First-principles data

1. rhombohedral Zr$_{3}$NbO$_{8}$ (space group R-3m, No. 166): DFT-PBEsol cell volume per atom 10.7 A^3/atom
2. tetragonal AlNaSi (space group P4/nmm, No. 129), [001] axis strained uniaxially by +0.75%: DFT-PBEsol cell volume per atom 20.6 A^3/atom [experiment: unstrained AlNaSi (P4/nmm): volume = 21.03 Å³/atom (diffraction)]
3. zinc-blende GaBi (space group F-43m): PET-MAD-S 1.6 (machine-learned potential) cell volume per atom 32.1 A^3/atom
4. CsCl-type cesium bromide (space group Pm-3m, No. 221): DFT (LDA) cell volume per atom 36.0 A^3/atom
5. hcp niobium metal (space group P6$_{3}$/mmc, No. 194): DFT-PBE cell volume per atom 18.6 A^3/atom [experiment: Nb (Im-3m): volume = 18.56 Å³/atom (diffraction)]
6. tetragonal Ni$_{3}$Co$_{3}$RuFe (space group P-4m2, No. 115), [100] axis strained uniaxially by -1%: DFT-PBE cell volume per atom 11.4 A^3/atom
7. cubic CoAl$_{2}$Ru (space group Fm-3m, No. 225), under 15 GPa: DFT-PBE cell volume per atom 11.8 A^3/atom
8. B2 nickel monoaluminide (space group Pm-3m, No. 221), +1% equibiaxial strain in (001): DFT-PBE cell volume per atom 12.2 A^3/atom [experiment: unstrained NiAl (Pm-3m): volume = 11.96 Å³/atom (diffraction)]